We ran HSE on Ni substituting for Al (4-fold site) in Sr2Pt4Al3Si [C222] (1 in 9) and found that its electronic DOS in a window of about ±0.4 eV centered on the Fermi energy is 0.350 states/eV per atom.
We ran r²SCAN+SOC on a vanadium-on-Nb substitution in NNbTi3 [R-3m] (1/7 substitution) and found that its electronic DOS in a window of about ±0.4 eV centered on the Fermi energy is 0.630 states/eV per atom.
We ran r²SCAN+D3(BJ)-ATM+SOC on a neutral Sn monovacancy (VSn) (next to 2 Sn) in AuSn3Sr3 [P-1] (28 atoms per supercell) and found that its electronic DOS in a window of about ±0.4 eV centered on the Fermi energy is 0.355 states/eV per atom.
We ran SCAN+rVV10 on a neutral As vacancy in Sr2In2Bi2As [C2/m] (28-atom cell) and found that its electronic DOS in a window of about ±0.4 eV centered on the Fermi energy is 0.370 states/eV per atom.
When Au4BiPd3 [I4/mmm] is calculated with rev-vdW-DF2, the electronic DOS in a window of about ±0.4 eV centered on the Fermi energy is 0.513 states/eV per atom.
We ran r²SCAN on neutral antisite Co on the Ga sublattice (CoGa) in Co2GaHf [Fm-3m] (32 atoms per supercell) and found that its electronic DOS in a window of about ±0.4 eV centered on the Fermi energy is 0.417 states/eV per atom, its degree of spin polarisation around EF is 38.08 %, its total magnetization of the cell is 14 Bohr magnetons and its maximum local spin moment is 2.243 Bohr magnetons.
We ran rev-vdW-DF2 on a neutral Ba self-interstitial (Ba_i) in BaPPd [P-6m2] (24 atoms per supercell) (remark: doubtful) and found that its electronic DOS in a window of about ±0.4 eV centered on the Fermi energy is 0.314 states/eV per atom.
When neutral C in an interstitial position (C_i) in Ga2Mg2Pt3 [R-3m] (28 atoms per supercell) is calculated with mBEEF, the electronic DOS in a window of about ±0.4 eV centered on the Fermi energy is 0.289 states/eV per atom.
When a neutral As monovacancy (VAs) in AsGa2InN2 [P3m1] (24 atoms per supercell) is calculated with rMS-RPBEl (remark: doubtful: the cell isn't fully relaxed), the electronic DOS in a window of about ±0.4 eV centered on the Fermi energy is 0.201 states/eV per atom.
We ran vdW-DF2 on a Re-on-Nb substitution (ReNb) in 2H-NbS2 (Re doping level: 25%) and found that its electronic DOS in a window of about ±0.4 eV centered on the Fermi energy is 0.701 states/eV per atom.
When SSc5Se4 [Immm] is calculated with HSE, the electronic DOS in a window of about ±0.4 eV centered on the Fermi energy is 0.494 states/eV per atom.
We ran GGA-PBEsol on a Pb-on-Al substitution (PbAl) (14-fold site) in Al3Fe4Si [P4/mmm] (1/12 substitution) and found that its electronic DOS in a window of about ±0.4 eV centered on the Fermi energy is 0.971 states/eV per atom, its degree of spin polarisation around EF is -36.11 %, its total magnetization of the cell is 5.717 Bohr magnetons and its maximum local spin moment is 0.626 Bohr magnetons.
We ran GGA-PBEsol on a Se-on-P substitution (SeP) in MgNiP [P6_3/mmc] (1/8 substitution) and found that its electronic DOS in a window of about ±0.4 eV centered on the Fermi energy is 0.448 states/eV per atom.
When a Ti-on-Ta substitution (TiTa) (6-fold site) in Ta2Zr [P6_3/mmc] (1/24 substitution) is calculated with HSE, the electronic DOS in a window of about ±0.4 eV centered on the Fermi energy is 1.332 states/eV per atom.
We ran LDA on Ge6Mo2Ti [C222] and found that its electronic DOS in a window of about ±0.4 eV centered on the Fermi energy is 0.423 states/eV per atom.
When a Ba-on-Sr substitution (BaSr) in CoNPdSr2 [P4/mmm] (1/12 substitution) is calculated with r²SCAN, the electronic DOS in a window of about ±0.4 eV centered on the Fermi energy is 0.425 states/eV per atom.
We ran GGA-PBEsol on Fe9Hf2Zr [R-3m] and found that its electronic DOS in a window of about ±0.4 eV centered on the Fermi energy is 1.077 states/eV per atom, its degree of spin polarisation around EF is -9.82 % and its maximum local spin moment is 1.764 Bohr magnetons.
We ran vdW-DF3-opt1 on Ag6CaGa4 [P-6m2] and found that its electronic DOS in a window of about ±0.4 eV centered on the Fermi energy is 0.362 states/eV per atom.
When a neutral Cu monovacancy (VCu) (site 4 of 5) in AuBi3Cu5Sn3 [P3m1] (36 atoms per supercell) is calculated with r²SCAN+SOC, the electronic DOS in a window of about ±0.4 eV centered on the Fermi energy is 0.380 states/eV per atom.
When HfSn4Ti6 [R-3m] is calculated with GGA-PBEsol, the electronic DOS in a window of about ±0.4 eV centered on the Fermi energy is 1.019 states/eV per atom, the G_VRH is 42.98 GPa, the polycrystalline Young's modulus (Hill) is 115.2 GPa, the single-crystal elastic constant C11 is 193.2 GPa, the single-crystal elastic constant C12 is 88.07 GPa and the single-crystal elastic constant C13 is 63.58 GPa.
We ran HSE on Gd substituting for Y (site 2 of 2) in Y3BiTe2 [C2/m] (1 in 15) and found that its electronic DOS in a window of about ±0.4 eV centered on the Fermi energy is 0.385 states/eV per atom, its degree of spin polarisation around EF is 1.38 %, its total magnetization of the cell is 7.146 Bohr magnetons and its maximum local spin moment is 7.195 Bohr magnetons.
We ran HSE12s on AlO9Sr3Ti2 [P-3m1] and found that its electronic DOS in a window of about ±0.4 eV centered on the Fermi energy is 0.315 states/eV per atom.
When In substituting for Sn in CaIrSn [P31m] (1 in 9) is calculated with GGA-PBEsol, the electronic DOS in a window of about ±0.4 eV centered on the Fermi energy is 0.505 states/eV per atom.
We ran LDA on a neutral Sc vacancy (11-fold site) in Sc6Sn2Ge [P31m] (27-atom cell) and found that its electronic DOS in a window of about ±0.4 eV centered on the Fermi energy is 1.351 states/eV per atom.
Experiment gives Sb2U (P4/nmm) an ordered moment of 1.9 μB (single crystal, for U, elastic neutron scattering). When Sb2U [P4/nmm] is calculated with r²SCAN, the electronic DOS in a window of about ±0.4 eV centered on the Fermi energy is 0.880 states/eV per atom and the maximum local spin moment is 2.119 Bohr magnetons.
We ran r²SCAN on Cu3La2PtY2 [Pmm2] and found that its electronic DOS in a window of about ±0.4 eV centered on the Fermi energy is 0.793 states/eV per atom, its G_VRH is 19.19 GPa, its polycrystalline Young's modulus (Hill) is 52.56 GPa, its mixing energy relative to Y4PtCu3 and La4PtCu3 in the Pmm2 structure is 13.88 meV/atom, its Hill-averaged Poisson ratio is 0.370 and its longitudinal sound speed in the polycrystalline material is 3.532 km s⁻¹.
When a Pb-on-As substitution (PbAs) (site 4 of 4) in As8Hf2Ni3Zr2 [P-4m2] (Pb doping level: 6.25%) is calculated with GGA-PBEsol, the electronic DOS in a window of about ±0.4 eV centered on the Fermi energy is 0.487 states/eV per atom.
We ran r²SCAN on Y2FeC4 [Ibam] and found that its electronic DOS in a window of about ±0.4 eV centered on the Fermi energy is 0.172 states/eV per atom.
When I substituting for Se (site 1 of 2) in ScSe [P63/mmc] (1 in 16) is calculated with GGA-PBEsol, the electronic DOS in a window of about ±0.4 eV centered on the Fermi energy is 0.544 states/eV per atom.
When CaScB4 [P6/mmm] is calculated with rMS-RPBEl, the electronic DOS in a window of about ±0.4 eV centered on the Fermi energy is 0.217 states/eV per atom.
When GeHfPt [P31m] is calculated with vdW-DF, the electronic DOS in a window of about ±0.4 eV centered on the Fermi energy is 0.406 states/eV per atom.
When Ta2W4Mo [R-3m] is calculated with LDA, the electronic DOS in a window of about ±0.4 eV centered on the Fermi energy is 0.420 states/eV per atom.